First-principles data

Task: estimate the DFT (PBEsol) result for ordered Cs$_{0.5}$Rb$_{0.5}$HgBi in P4mm.
Answer: mean atomic volume 37 Å3/atom

Task: estimate the r²SCAN+rVV10 result for TiNBr in R-3m.
Answer: mean atomic volume 16 Å3/atom
As measured, TiNBr (Pmmn) has a volume of 18.26 Å³/atom (diffraction).

Task: estimate the r2SCAN meta-GGA result for RbLi2SbBr6 in #148 (+0.8% biaxial strain in the (0001) plane).
Answer: mean atomic volume 35 Å3/atom

Q: What does DFT (PBEsol) give for CaLa2YRu in P4/mmm?
A: The mean atomic volume is 33 Å3/atom.

Task: estimate the DFT (PBEsol) result for ordered CdS$_{0.25}$Te$_{0.75}$ in Pmn2$_1$.
Answer: mean atomic volume 32 Å3/atom

Q: What does DFT-LDA give for PtRhCu$_{10}$ in C2/m?
A: The mean atomic volume is 11 Å3/atom.

Task: estimate the r2SCAN meta-GGA result for W$_2$NbAl in P4$_2$/mmc.
Answer: mean atomic volume 16 Å3/atom

Q: What does HSE06 hybrid DFT give for La$_4$Ga$_3$Si$_5$ in Cm?
A: The mean atomic volume is 22 Å3/atom.

Q: What does r²SCAN+D3(BJ) give for Zr$_3$MoPd$_2$Si$_3$ in Amm2?
A: The mean atomic volume is 16 Å3/atom.

Task: estimate the r2SCAN meta-GGA result for MgTl2SnS4 in I-42m.
Answer: mean atomic volume 26 Å3/atom

Task: estimate the r2SCAN meta-GGA result for SnPb3STe3 in Pmm2.
Answer: mean atomic volume 33 Å3/atom

Task: estimate the HSE06 hybrid DFT result for Rh$_4$SbAs$_3$Se$_4$ in R3.
Answer: mean atomic volume 18 Å3/atom

Q: What does PET-MAD-S 1.6 (machine-learned potential) give for TaTiPd$_2$ in P4mm?
A: The mean atomic volume is 16 Å3/atom.

Task: estimate the r²SCAN+D3(BJ)-ATM result for Pt4CuAgGa2 in Cmmm.
Answer: mean atomic volume 15 Å3/atom

Q: What does DFT (PBEsol) give for RbMg$_4$Sb$_3$ in R-3m?
A: The mean atomic volume is 31 Å3/atom.

Q: What does BEEF-vdW give for Cu$_2$Au$_2$Ag in C2/c?
A: The mean atomic volume is 16 Å3/atom.

Q: What does HSE03 give for AgSn2Te3 in Immm?
A: The mean atomic volume is 29 Å3/atom.

Q: What does r2SCAN meta-GGA give for Ta$_2$Fe$_2$MoNi in C2/m?
A: The mean atomic volume is 14 Å3/atom.

Task: estimate the r²SCAN+rVV10 result for kesterite Cu$_2$ZnSnSe$_4$ (+1% biaxial strain in the (100) plane).
Answer: mean atomic volume 23 Å3/atom
Experimentally, unstrained Cu2ZnSnSe4 (I-42m) has a volume of 22.93 Å³/atom (diffraction).

Q: What does rMS-RPBEl give for CdZn$_2$Se$_2$Te in P3m1?
A: The mean atomic volume is 27 Å3/atom.

Q: What does PET-MAD-S 1.6 (machine-learned potential) give for Cs4Ag2TaNbSe8 in F222?
A: The mean atomic volume is 36 Å3/atom.

Task: estimate the DFT (PBEsol) result for ordered In$_{1.5}$Ga$_{0.5}$S$_3$ in R3.
Answer: mean atomic volume 21 Å3/atom

Q: What does r2SCAN meta-GGA give for WO$_2$ in Fm-3m (at 5 GPa)?
A: The mean atomic volume is 10 Å3/atom.
In experiments on WO2 (P21/c) at ambient pressure, the volume is 11.09 Å³/atom (diffraction).

Q: What does DFT (PBEsol) give for BaPtInSn$_2$ in Imm2 (-1.6% biaxial strain in the (001) plane)?
A: The mean atomic volume is 26 Å3/atom.